Simulation summary

compound & space group & system & method & remark & top zone-centre optical mode [cm^-1] & experiment \\
\hline
HfSnSi2O8 & I-4m2 & - & MACE-MPA-0 (machine-learned potential) & without LO-TO splitting & 963 & - \\
GaAl2AsSb2 & Imm2 & at 6 GPa & r²SCAN & without LO-TO splitting & 392 & - \\
Eu3La3Ga2O10 & Fmm2 & - & MACE-MPA-0 (machine-learned potential) & without LO-TO splitting & 591 & - \\
WMoSe4 & P-6m2 & (0001) plane strained biaxially by +1.5% & PET-OMat-S+D3(BJ) (machine-learned potential) & without LO-TO splitting & 342 & - \\
MoWS4 & P-6m2 & (0001) plane strained biaxially by +2%, remaining dimensions unchanged & PET-MAD-S 1.6+D3(BJ) (machine-learned potential) & without LO-TO splitting & 429 & - \\
altaite (lead telluride) & - & - & DFT-LDA & without LO-TO splitting & 49 & highest zone-centre phonon = 18 cm⁻¹ (rock salt, 5 K, optical spectroscopy) \\
Cs2Ag2SiGeO6 & C2 & - & GGA-PBEsol & without LO-TO splitting & 991 & - \\
rutile vanadium dioxide & - & - & GGA-PBE & without LO-TO splitting & 661 & VO2 (low-temperature phase, P21/c): highest zone-centre phonon = 710 cm⁻¹ (infrared-active, E perpendicular to a_m, infrared spectroscopy) \\
ZB indium arsenide & - & (110) plane strained biaxially by +2.25% & r²SCAN & without LO-TO splitting & 204 & unstrained InAs (F-43m): highest zone-centre phonon = 214.8 cm⁻¹ \\
PbSnP2 & R3m & - & PBE+D3(BJ) & without LO-TO splitting & 368 & - \\
rock-salt lanthanum arsenide & Fm-3m & (001) plane strained biaxially by +4.5%, remaining dimensions unchanged & GGA-PBE & without LO-TO splitting & 129 & - \\
CdZnSSe & R3m & -0.5% biaxial strain in the (0001) plane & PET-OMat-S (machine-learned potential) & without LO-TO splitting & 262 & - \\
Ag3IBr2 & P-3m1 & - & PBE+D4 & without LO-TO splitting & 128 & - \\
HfPtSi & F-43m & - & GGA-PBE & without LO-TO splitting & 252 & - \\
ZrPtS4 & P2/m & - & PET-OMAD-S+D3(BJ) (machine-learned potential) & without LO-TO splitting & 352 & - \\
NaIO2F2 & Cmcm & (010) plane strained biaxially by -1.2% & GGA-PBEsol & without LO-TO splitting & 827 & - \\